Compound	Symmetry	Case	Method	Volume per atom [Å^3/atom]	expt.
MnInSn2Te2	P-3m1	-	r²SCAN+rVV10	33.9	-
Cs2CoCl4	Pnma	-	r²SCAN+U+rVV10	32.1	-
W3O4F10	P1	-	r²SCAN+D4	14.5	-
WCr2MnB4	Imm2	no spin	PBE	8.9	-
Li3Cu3O4	Cmmm	-	r²SCAN	9.6	-
RbMnCl4	R-3	-	r²SCAN	27.9	-
MnPtBi	F-43m	-	r²SCAN	21.7	-
Mg2ZrBr6	P2_1/m	-	r²SCAN+rVV10	26.3	-
FeS	P6_3mc	-	r²SCAN	14.8	FeS (P-62c): volume 15.08 Å³/atom (294 K, diffraction)
Ca2HgGe	Fm-3m	-	r²SCAN	25.2	-
Ca2MnWO6	R3	-	r²SCAN+U	12.3	-
NiTa2O6	P2_1/c	-	r²SCAN+U	11.4	NiTa2O6 (P42/mnm): volume 11.33 Å³/atom (diffraction)
La3SbTe3	C2	-	r²SCAN+rVV10	32.2	-
Nb5Pt6Sn6	Cm	-	PBE	21.7	-
NaAl3V2O9	P-3	-	r²SCAN	9.7	-
Cs3GdSe3	P6_3/m	-	r²SCAN+rVV10	50.0	-
Cs2NiP2	Cmcm	-	r²SCAN	30.1	-
Ir2In5	I4/mmm	-	r²SCAN	22.4	-
Rb5Mn6F17	Immm	-	r²SCAN+U	16.1	-
Cs2ZrF6	P-3m1	-	r²SCANh	19.6	volume 19.81 Å³/atom (diffraction)
CsAgTe2	I4/mmm	-	r²SCAN+rVV10	35.2	-
LiFeTiO4	P2_12_12_1	-	r²SCAN+U	10.4	-
BaF2	P6_3mc	-	PBE	20.1	BaF2 (Fm-3m): volume 19.86 Å³/atom (diffraction)
Na2CrMoS4	P2/m	-	r²SCAN	18.3	-
K2AgFeF6	Fm-3m	-	r²SCAN+U	15.8	-
FeIrGe	F-43m	-	r²SCAN	16.1	-
Rb7Ni2F11	I4/mmm	-	r²SCAN+U	18.3	-
La2Th5O13	R-3m	-	PBE	15.2	-
B2 YIn	Pm-3m	-	PBE	26.7	volume 27.65 Å³/atom (diffraction)
Fe5(OH)3F7	P1	-	r²SCAN+U	10.8	-
Ta5W5Ge2C8	R3m	-	r²SCAN	11.9	-
Gd4Ag15In5	Cm	-	r²SCAN	20.5	-